Simulation summary

PBE+D3(BJ) run on WSSe (P3̄m1), atomically thin sheet, 2-layer slab finished: computed smallest valence-to-conduction band gap at the same k-point = 1.748 eV; vs lab value: WSSe (alloy, P63/mmc): optical gap 1.77 eV (1 layer, micro-photoluminescence peak)
DFT-PBEsol run on w-boron nitride(112̄0) surface, 6.4 Å thick finished: computed smallest valence-to-conduction band gap at the same k-point = 3.938 eV; vs lab value: BN (hexagonal (layered), P63/mmc): smallest direct gap 6.42 eV (film, 300 K, photocurrent excitation spectroscopy)
PBE+D3 run on ordered Ga₀.₅Al₀.₅As₀.₅Sb₀.₅(112̄0) surface (P3m1), 4.2 Å thick finished: computed smallest valence-to-conduction band gap at the same k-point = 1.706 eV
DFT (LDA) run on cubic boron arsenide(110) surface (F4̄3m), 15.3 Å thick finished: computed smallest valence-to-conduction band gap at the same k-point = 1.423 eV; vs lab value: bulk BAs (F-43m): smallest direct gap 4.12 eV (298 K, ellipsometry)